Calculated properties

## TlLi3 (Fm-3m), (111) in-plane biaxial strain of +0.5%
DFT-HSE06 results
atomic volume: 18.6 Å³ per atom
measured: unstrained TlLi3 (Fm-3m): volume 18.55 Å³/atom (diffraction)

## PbTlTeBr (R3m)
DFT-r2SCAN results
atomic volume: 36.5 Å³ per atom

## Sr4PbO5 (I4)
TM results
atomic volume: 17.4 Å³ per atom

## ordered Ge0.5Si0.5O2 (Cmmm)
PET-MAD-S 1.6 (machine-learned potential) results
atomic volume: 8.5 Å³ per atom

## ordered HfSi1.5Ge0.5C2 (R3m), under 6 GPa
DFT-HSE06 results
atomic volume: 13.9 Å³ per atom

## tetragonal lead titanate, +0.75% uniaxial deformation along [110]
WC results
atomic volume: 12.3 Å³ per atom
measured: unstrained PbTiO3 (P4mm): volume 12.62 Å³/atom (298 K, diffraction)

## ordered ZrTe0.5S0.5 (Pmc21)
DFT-r2SCAN results
atomic volume: 22.6 Å³ per atom

## RhIr3Sr2 (R-3m)
vdW-DF-cx results
atomic volume: 18.7 Å³ per atom

## V2CGe (R-3m)
DFT-r2SCAN results
atomic volume: 12.0 Å³ per atom

## AlB2-type MgB2 (P6/mmm), +1.5% uniaxial strain along [11-20]
DFT-HSE06 results
atomic volume: 9.6 Å³ per atom
measured: unstrained MgB2 (P6/mmm): volume 9.68 Å³/atom (diffraction)

## Ti2ZrS4Se2 (P3m1), +0.5% biaxial strain in the (0001) plane
rVV10 results
atomic volume: 21.9 Å³ per atom

## Sr2AuP (R3m)
DFT-r2SCAN results
atomic volume: 31.9 Å³ per atom